Bi<sub>4</sub>Rh<sub>3</sub>IrS<sub>4</sub> [No. 146] by DFT-HSE06 -> calculated minimum direct band gap 1.37 eV, calculated band-gap energy (incl. SOC) 0.62 eV
Ba<sub>3</sub>Lu<sub>4</sub>O<sub>9</sub> [No. 146] by DFT-HSE06 -> calculated minimum direct band gap 5.00 eV, calculated band-gap energy (incl. SOC) 4.96 eV [measured: band gap = 5.64 eV (powder, diffuse reflectance)]
Ca3SnSe4 [Cmmm] by DFT-HSE06 -> calculated minimum direct band gap 2.42 eV, calculated band-gap energy (incl. SOC) 2.38 eV
NaP<sub>5</sub> [No. 62] by DFT-HSE06 -> calculated minimum direct band gap 2.01 eV